Calculated properties

crystal, space group, case, functional, result, lab value
ScBN2, P-6m2, -, r2SCAN, DOS within ~0.2 eV of E_F 0.365 states/eV per atom; mean Fermi speed 1.856 10⁵ m/s, -
Ru3Cu2NiAl6, Cmmm, [010] axis strained uniaxially by -2.4%, r2SCAN, DOS within ~0.4 eV of E_F 0.275 states/eV per atom; strain energy per atom 7.278 meV per atom; uniaxial stress σ (positive in tension) -7.450 GPa, -
Ti5Te2Se2, C2/m, "biaxial ε_∥ = -1.2%, (100) plane", PBEsol, d_max from Te to its first coordination shell 2.907 Å; (100) out-of-plane strain 0.922 %, -
GeSiO4, P21/c, -, GW (G0W0@PBE), calculated smallest direct gap 5.024 eV, -
Hf3TiS8, -, nanosheet, PBE, conduction band minimum below the vacuum level 5.54 eV, -
tungsten(IV) oxide (WO2), Fm-3m, -, rev-vdW-DF2, bulk modulus 309 GPa, -
MnSe, R-3m, -1% biaxial strain in the (11-20) plane, PBEsol, net spin moment 0.00 μB per atom, -
Sr2TiRuO6, I4/m, -1% biaxial strain in the (110) plane, SevenNet-0 (machine-learned potential), strain energy per atom 2.229 meV per atom; ⟨σ_∥⟩ (tension positive) -2.935 GPa, -
Pb2SnTiO6, R3m, [0001] axis strained uniaxially by +1.6%, GLLB-SC, directional harmonic mean hole mass ⟨1/m_h*⟩⁻¹ 1.042 m_e, -
molybdic oxide (MoO3), -, "nanosheet, under an in-plane biaxial strain of +1%", PBEsol, strain energy per atom 1.456 meV per atom; average in-plane stress (tensile positive) 1.632 N/m, -
LiAg2, P-62m, "-3.6% strain along [1-100], no Poisson relaxation", MACE-MPA-0 (machine-learned potential), strain energy per atom 5.499 meV per atom; uniaxial stress σ (positive in tension) -2.986 GPa, -
Na2TaNbO6, R3, -, PBEsol, formation energy from the elements -2.67 eV per atom, -
SrVAs2, P2_1/c, -, r2SCAN, net spin moment 0.25 μB per atom, -
ScInN2, R-3m, "+1.5% (0001) biaxial strain, out-of-plane dimension fixed", WC, strain energy per atom 7.904 meV per atom; ⟨σ_∥⟩ (tension positive) 7.015 GPa, -
GeSi2O6, C222, "-2.25% (001) biaxial strain, out-of-plane dimension fixed", PBEsol, strain energy per atom 12.23 meV per atom; ⟨σ_∥⟩ (tension positive) -5.725 GPa, -
CuS, P42/mmc, +3% biaxial strain in the (001) plane, PBEsol, lattice parameter a 3.528 Å; cell length c 5.794 Å; crystallographic density D_x 4.403 g cm⁻³; average nearest-neighbor distance 2.283 Å; smallest first-neighbour distance of sulfur 2.283 Å; d_max from S to its first coordination shell 2.283 Å, "unstrained CuS (hexagonal, P63/mmc): density = 4.6 g/cm³ (298 K)"
SnSb2Se2Te2, R-3m, "biaxial ε_∥ = -1.6%, (0001) plane", PET-OMat-S (machine-learned potential), atomic volume 28.5 Å^3/atom, -
hafnium germanate (HfGeO4), Cmmm, "+5.4% shear, axes [001] and [100]", PBE, calculated E_gap 1.17 eV, -
rock-salt niobium(IV) carbide, -, -, PBE, atomic volume 11.3 Å^3/atom, volume = 11.16 Å³/atom (diffraction)
rutile germanium oxide, -, "biaxial ε_∥ = +0.5%, (001) plane", GW (G0W0@PBE), calculated E_gap 3.56 eV, "unstrained GeO2 (rutile, P42/mnm): band gap = 4.68 eV (10 K, optical absorption)"
zinc-blende BP, F-43m, "-4.5% biaxial strain in the (111) plane, other dimensions held", PBE, calculated smallest direct gap 2.782 eV, "BP (F-43m): smallest direct gap = 4.25 eV (film, photo- and electroreflectance)"
CdHgSTe, R3m, -1.5% biaxial strain in the (0001) plane, Stillinger-Weber (force field), lowest optical-branch frequency at the BZ center (negative for an imaginary mode) 55.84 cm⁻¹, -
K3BiCl6, Fm-3m, -, LDA, calculated E_gap 3.76 eV, -
KAu3S2, C2/m, "biaxial ε_∥ = -2.25%, (001) plane", PBE, d_max from K to its first coordination shell 3.519 Å, -